Simulation summary

* MgZn2PAs (P3m1), constrained to the MgCd2PAs lattice: PBEsol single-crystal elastic constant C11 72.93 GPa, single-crystal elastic constant C12 17.60 GPa, single-crystal elastic constant C13 10.95 GPa, single-crystal elastic constant C33 70.53 GPa, single-crystal elastic constant C44 0.23 GPa
* Ag2NiSiO4 (Pc): PBE+U largest on-site spin moment 1.800 μ_B
* InGaSeTe (P3m1), +2.25% shear deformation between [0001] and [11-20]: PBE+D3(BJ) (remark: doubtful: the gap is so narrow that the bands may be crossed or inverted) calculated lowest direct bandgap 0.061 eV
* BaSrHfTiO6 (F-43m), +3.6% biaxial strain in the (110) plane, other dimensions held: PBE average nearest-neighbour interatomic distance 2.218 angstrom, minimum first-shell distance around O 2.025 angstrom, longest O–X distance (X = first-shell neighbor) 2.145 angstrom
* CaMg2Bi2 (P-3m1): PBEsol (remark: without LO-TO splitting) highest Γ-point phonon frequency 233 cm^-1
* Ni2InSb (Pmn2_1), uniaxial strain ∥ [010]: +1.5%: PET-OMAD-S (machine-learned potential) atomic volume 16.1 Å³ per atom
* ScAlN2 (P3m1), -3.6% uniaxial strain along [11-20]: GLLB-SC calculated lowest direct bandgap 5.613 eV
* Ag2CuIn (Pmn2_1): PBEsol atomic volume 16.4 Å³ per atom
* CdMg4S3Se2 (R3m): r2SCAN+D4 CBM effective mass 0.26 m₀
* GeBi3SbTe7 (P3m1): optB88-vdW harmonic mean of the directional hole effective masses 0.068 m₀
* Ba2HgB2O6 (R-3m): MACE-MPA-0 (machine-learned potential) single-crystal elastic constant C11 113.9 GPa, single-crystal elastic constant C12 135.0 GPa, single-crystal elastic constant C13 47.79 GPa, single-crystal elastic constant C33 75.02 GPa, single-crystal elastic constant C44 -4.34 GPa
* ZrTi9Ge6 (Amm2), at 3 GPa: PBEsol density of states within about 0.4 eV of the Fermi energy 0.699 states/eV per atom
* ScZn5 (P6/mmm): MACE-MPA-0 (machine-learned potential) atomic volume 16.0 Å³ per atom
* CdHgSeTe (P3m1), -2% equibiaxial strain in (0001): PBE atomic volume 32.7 Å³ per atom
* Li2MnVF10 (P-1): PBE+U enthalpy of formation -2.93 eV atom⁻¹
* Cr2Si (P-3m1): PBEsol (remark: doubtful) net magnetization 0.63 μB/atom
* HfZrTi2N4 (Cmmm), +3% equibiaxial strain in (001): r2SCAN density of states within about 0.2 eV of the Fermi energy 0.453 states/eV per atom, E_strain 31.94 meV/atom, average of the two in-plane principal stresses (tension taken as positive) 15.32 GPa
* W6AlSi (Pm-3): PBE mass density 15.63 g/cm³, average nearest-neighbour interatomic distance 2.553 angstrom, length of lattice vector a 4.974 angstrom, ⟨dNN⟩ (W site, 14-fold coordination) 2.890 angstrom
* HNiS2 (Cmcm): PBEsol mass density 3.716 g/cm³, average nearest-neighbour interatomic distance 1.924 angstrom, length of lattice vector a 3.325 angstrom, cell parameter along the b axis 13.97 angstrom, unit-cell parameter c 4.764 angstrom, ⟨dNN⟩ (Ni site, 6-fold coordination) 2.282 angstrom
* NbW (Cmmm): PBE length of lattice vector a 3.229 angstrom, cell parameter along the b axis 4.554 angstrom, unit-cell parameter c 4.605 angstrom, mass density 13.57 g/cm³, average nearest-neighbour interatomic distance 2.791 angstrom, minimum first-shell distance around Nb 2.791 angstrom
* pyrargyrite (silver thioantimonite) (R3c), at 2 GPa: PBE harmonic mean of the directional hole effective masses 0.458 m₀
* indium arsenide (InAs), -1.6% equibiaxial strain in (001): PET-OMAD-S+D3(BJ) (machine-learned potential) E_strain 3.183 meV/atom, average of the two in-plane principal stresses (tension taken as positive) -1.161 GPa
* Rb2VNbO6 (Fm-3m): PBEsol (remark: doubtful) orientationally averaged electronic relative permittivity εr,∞ 10.82, direction-averaged n(0) 3.289
* W6RhPt (P4/mmm), -2% equibiaxial strain in (001): r2SCAN length of lattice vector a 3.881 angstrom, unit-cell parameter c 8.160 angstrom, mass density 18.93 g/cm³, average nearest-neighbour interatomic distance 2.744 angstrom, minimum first-shell distance around W 2.744 angstrom, longest W–X distance (X = first-shell neighbor) 2.819 angstrom
* BiVTe3, sheet: LDA (remark: doubtful) vacuum work function 4.19 eV
* K2NiF4-type Sr2ZrO4, at 8 GPa: PBEsol (remark: doubtful) harmonic mean of the directional hole effective masses 1.462 m₀
* NbCo2Al (P4/mmm): PBEsol single-crystal elastic constant C44 101.0 GPa, largest on-site spin moment 0.737 μ_B [experiment: NbCo2Al (Fm-3m): ordered moment 0.67 μB (for Co)]
* MoSn3S8 (R-3m), +2% biaxial strain in the (0001) plane: PBE atomic volume 24.8 Å³ per atom
* AgAl5Te8 (F-43m): PET-MAD-S 1.6 (machine-learned potential) (remark: without LO-TO splitting) highest Γ-point phonon frequency 320 cm^-1
* In3GaN4 (Cm), -2.4% equibiaxial strain in (001): PBE longest In–X distance (X = first-shell neighbor) 2.214 angstrom, strain perpendicular to the (001) plane 2.090 %
* In2Ga2P3F3 (R3): PBE (remark: doubtful: it includes the strain energy of another functional's geometry) enthalpy of formation -0.89 eV atom⁻¹
* AlSc3O6 (R3), -3% uniaxial strain along [0001]: PET-MAD-S 1.6 (machine-learned potential) E_strain 6.916 meV/atom, tension-positive uniaxial stress -6.785 GPa